Simulation summary

| crystal | symmetry | case | functional | remark | result | experiment |
|---|---|---|---|---|---|---|
| zinc-blende gallium(III) antimonide | - | -3.6% biaxial strain in the (001) plane | AM05 | - | calculated VBM–CBM gap 0.2 eV | unstrained GaSb (zinc blende, F-43m): band gap 0.72 eV (300 K, optical absorption) |
| Rb2SiF6 | Fm-3m | - | HSE06@PBE | - | calculated VBM–CBM gap 9.6 eV | - |
| zinc-blende InP | F-43m | +3% uniaxial strain along [001], other dimensions held | PBEsol | - | hole eff. mass (directional harmonic avg.) 0.078 m₀; E_strained − E_unstrained 6.222 meV/atom; uniaxial stress σ (positive in tension) 2.737 GPa | unstrained InP (F-43m): hole mass 0.64 m_e (density-of-states) |
| TiRuAgAl | I-4m2 | - | PET-MAD-S 1.6 (machine-learned potential) | without LO-TO splitting | highest optical phonon frequency at Γ 311 cm⁻¹ | - |
| delafossite silver indium oxide | #166 | - | PBEsol | - | cell parameter a 3.275 Å; lattice constant c 18.83 Å; crystal density 7.255 g/cm3; average nearest-neighbour interatomic distance 2.093 Å; distance from indium to the closest atom in its first coordination shell 2.174 Å; largest In–ligand distance in the first coordination shell 2.174 Å | a = 3.277, c = 18.878 Å (diffraction) |
| O3-NaRhO2 | - | - | MS2 | - | calculated Eg (direct) 2.156 eV | band gap 1.8 eV (298 K, UV-vis diffuse reflectance) |
| OsO2 | P42/mnm | -3% biaxial strain in the (110) plane | PBEsol | - | strain perpendicular to the (110) plane 1.640 % | - |
| zinc-blende CdSe | F-43m | - | PBEsol | - | crystal density 5.628 g/cm3; average nearest-neighbour interatomic distance 2.637 Å; cell parameter a 6.090 Å; mean Se-site bond distance (CN = 4) 2.637 Å | density 5.66 g/cm³ (zinc blende), a = 6.05 Å (β (cubic)) |
| ordered Si0.5Sn0.5 | #186 | - | PBEsol | without LO-TO splitting | highest optical phonon frequency at Γ 344 cm⁻¹ | - |
| half-Heusler LiCdP | F-43m | - | PBEsol | without LO-TO splitting | highest optical phonon frequency at Γ 304 cm⁻¹ | - |
| Ru2Pt | P-3m1 | - | r2SCAN | - | electrical resistivity at 300 K 10 μΩ·cm | - |
| ordered Mg0.5Zn0.5O | #123 | +2.4% biaxial strain in the (110) plane | HSE06 | - | calculated Eg (direct) 4.340 eV | Mg0.5Zn0.5O (alloy, P63mc): band gap 4.5 eV (film) |
| In2Si2O7 | C2/m | - | PBEsol | - | modulus of rigidity (Hill average) 63.27 GPa; E_VRH 167.9 GPa; highest Γ-point phonon frequency of the simulation cell 1131 cm⁻¹; Voigt-Reuss-Hill Poisson ratio ν_VRH 0.327; aggregate compressional wave velocity VP 7.026 km s⁻¹; polycrystalline shear wave velocity 3.564 km s⁻¹ | - |
| MgO | Fm-3m | at 6 GPa | r2SCAN | - | calculated VBM–CBM gap 5.9 eV | MgO (Fm-3m) at ambient pressure: band gap 8.0 eV (probably optical gap) |
| rock-salt CaS | Fm-3m | -1.2% uniaxial strain along [001] | GLLB-SC | doubtful | effective mass of electrons 0.43 m₀ | - |
| cubic lanthanum dihydride | - | at 2.5 GPa | r2SCAN | - | cell volume per atom 15 Å^3/atom | LaH2 (Fm-3m) at ambient pressure: volume 15.00 Å³/atom (diffraction) |
| TaTiGe2Si2 | F222 | on the lattice of HfTiGe2Si2 | PBEsol | - | λep 0.340; electron mean free path λ (300 K) 11.18 nm | - |
| GaAl2NP2 | #156 | -0.75% biaxial strain in the (0001) plane | PET-MAD-S 1.6 (machine-learned potential) | - | cell volume per atom 17 Å^3/atom | - |
| half-Heusler TiNiGe | - | - | PBE | - | E_form -0.7 eV atom⁻¹ | - |
| LiI (lithium iodide) | #225 | - | LDA | - | bulk modulus K 26 GPa | bulk modulus 16.8 GPa (piston volume) |
| InAl3P2As2 | P-4m2 | - | PBEsol | - | effective mass of electrons 0.35 m₀ | - |
| Zr2HfCN2 | #164 | - | r2SCAN | - | crystal density 9.035 g/cm3; average nearest-neighbour interatomic distance 2.271 Å; cell parameter a 3.264 Å; lattice constant c 7.989 Å; mean Hf-site bond distance (CN = 6) 2.250 Å | - |
| CdHg3S4 | Cm | - | PBEsol | - | crystal density 6.897 g/cm3; average nearest-neighbour interatomic distance 2.539 Å; cell parameter a 15.34 Å; unit cell dimension b 4.160 Å; lattice constant c 7.193 Å; β angle of the conventional unit cell 117.9 degrees | - |
| cubic BAs | F-43m | at 2.5 GPa | PBEsol on HSE06 bands + spin-orbit coupling | - | isotropic average of the electron mobility at room temperature 1390 cm²/Vs; orientation-averaged mobility of holes at room temperature 2128 cm²/Vs | - |